| Crystal | Space group | Case | Functional | Remark | Result | experiment |
|---|---|---|---|---|---|---|
| La$_{12}$AgIr$_{5}$O$_{36}$ | P$\bar{1}$ | - | DFT-r2SCAN | - | bulk modulus 80 GPa | - |
| Cs$_{3}$K$_{3}$Ba$_{4}$Ta$_{2}$O$_{12}$ (103) surface | F222 | - | r2SCAN+rVV10 | - | semi-local DFT electron affinity (EA) -0.06 eV; semilocal ionisation potential IP = E$_{vac}$ − E$_{V}$ 2.55 eV | - |
| ScRhO$_{3}$ | Ibca | scandium-site magnesium | derived from HSE06, and from the study of a defect (r2SCAN, against HSE06's band edges, with one trapped carrier's self-interaction removed) | - | energy separation between the dopant's acceptor level and the closer band edge 0.44 eV | - |
| Mg2Ni3Pt | P63/mmc | - | DFT-r2SCAN | - | formation enthalpy -0.35 eV atom⁻¹ | - |
| Sn$_{2}$GeO$_{6}$ (11$\bar{2}$1) surface | P321 | - | r2SCAN+rVV10 | - | E$_{surf}$ 1.70 J/m2 | - |
| CuCd$_{2}$ZnS$_{4}$ (102) surface | I$\bar{4}$2m | - | DFT-r2SCAN | - | E$_{surf}$ 0.45 J/m2 | - |
| Ni5Al4Si4 | P-43m | - | DFT-r2SCAN | - | volumetric mass density 5.08 g/cm^3; ΔE vs. competing phases 28 meV atom⁻¹; cohesive energy per atom 4.86 eV atom⁻¹; D(E$_{F}$) 0.34 per eV per atom | - |
| NiGeSb2 | P21/c | - | DFT-r2SCAN | - | rigidity modulus 52 GPa; Young's modulus of elasticity 131 GPa | - |
| Sm3Cu3Sb4 | I-43d | - | r2SCAN+rVV10 | - | cell volume per atom 22.2 A^3/atom | - |
| Pd$_{5}$Pb | R$\bar{3}$m | - | DFT-r2SCAN | - | cell volume per atom 16.2 A^3/atom | - |
| Ga$_{7}$AlO$_{12}$ | R$\bar{3}$ | hydrogen in an interstitial position | the study of a defect in DD-RSH-CAM (with r2SCAN+rVV10's lattice and size correction) | - | interstitial H donor level below the CBM (DD-RSH-CAM) 0.36 eV; E$_{A}$ − E$_{VBM}$ of the defect (DD-RSH-CAM) 6.03 eV; DD-RSH-CAM depth of the defect's deepest level from the nearer band edge 0.36 eV; formation energy of interstitial H⁺ with the Fermi level at the valence band maximum (DD-RSH-CAM, H$_{2}$ gas reference) -3.12 eV | - |
| MgNiIn$_{4}$Al$_{4}$F$_{30}$ | P$\bar{1}$ | - | r2SCAN+rVV10 | - | formation enthalpy -3.19 eV atom⁻¹ | - |
| triclinic LiCr4Rh(CO)20(C2HNF2)3(CN)F2 | P1 | - | r2SCAN+rVV10 | - | bulk modulus 14 GPa | - |
| Cu3Ga2IrO6 | C2/m | (100) surface | DFT-r2SCAN | - | E$_{ads}$ (H$_{2}$O, metal/metalloid ion site) -0.74 eV; E$_{ads}$ (CO, metal/metalloid ion site) -0.35 eV; relative energy of adsorption ΔE$_{ad}$(CO) − ΔE$_{ad}$(H$_{2}$O) at a surface metal or metalloid ion 0.39 eV | - |
| Ca5Ga2 | C2/c | interstitial O | DFT-r2SCAN | - | O-induced change in net cell magnetic moment (one atom added) 1.62 μB | - |
| Mn$_{6}$Ga$_{2}$B | I4/mmm | - | DFT-r2SCAN | - | cell volume per atom 13.5 A^3/atom | - |
| PtZn$_{3}$ (201) surface | Pmmn | - | DFT-r2SCAN | - | vacuum work function 4.57 eV | - |
| LiBe2BO4 | Pmn21 | - | DFT-HSE06 | - | calculated band gap E$_{g}$ 9.77 eV | - |
| Co$_{2}$IrPd$_{6}$Pt | P4/mmm | - | DFT-r2SCAN | - | rigidity modulus 74 GPa; Young's modulus of elasticity 199 GPa | - |
| CsHfReN4 | P63 | (0001) surface | r2SCAN+rVV10 | may be polar | E$_{surf}$ 1.30 J/m2 | - |
| WCo2Be | Fm-3m | (211) surface | DFT-r2SCAN | - | E$_{surf}$ 3.31 J/m2 | - |
| zirconium(IV) nitride | P6$_{3}$/m | - | DFT-r2SCAN | - | rigidity modulus 48 GPa; Young's modulus of elasticity 132 GPa | Zr3N4 (Pnma): Young's modulus 171.5 GPa (film, mean of five paired hardness and modulus readings) |
| VWC$_{2}$ (10$\bar{1}$0) surface | P6$_{3}$/mmc | - | DFT-r2SCAN | - | E$_{surf}$ 2.76 J/m2 | - |
| WIr$_{8}$Tl | I4/mmm | - | DFT-r2SCAN | - | cell volume per atom 16.0 A^3/atom | - |
| chalcopyrite zinc germanium arsenide | - | - | r2SCAN+rVV10 | - | formation enthalpy -0.22 eV atom⁻¹ | formation enthalpy -0.19 eV/atom |
| LiCd$_{2}$AlTe$_{4}$ (110) surface | Pmn2$_{1}$ | - | r2SCAN+rVV10 | - | semilocal ionisation potential IP = E$_{vac}$ − E$_{V}$ 5.59 eV; semi-local DFT electron affinity (EA) 3.33 eV | - |
| In$_{24}$GeBi$_{22}$Te (001) surface | Pmm2 | - | DFT-r2SCAN | - | H adsorption energy (r2SCAN) -0.39 eV; Cl adsorption energy (r2SCAN) -1.00 eV; r²SCAN adsorption energy difference ΔE_H* − ΔE_Cl* 0.61 eV | - |
| Ti8SbSi15O47F | P1 | - | r2SCANh | - | calculated band gap E$_{g}$ 3.35 eV | - |
| keithconnite (Pd$_{20}$Te$_{7}$) | - | - | DFT-r2SCAN | - | cell volume per atom 17.2 A^3/atom | - |
| Li$_{2}$BeMo$_{2}$Si$_{3}$N$_{8}$ | P6$_{3}$/mmc | - | DFT-HSE06 | - | calculated band gap E$_{g}$ 2.17 eV | - |
| Tm$_{3}$Ru (011) surface | Pnma | - | DFT-r2SCAN | - | vacuum work function 2.81 eV | - |
| SrLaZnTaO$_{6}$ (10$\bar{1}$) surface | Pc | - | DFT-r2SCAN | - | E$_{surf}$ 1.27 J/m2 | - |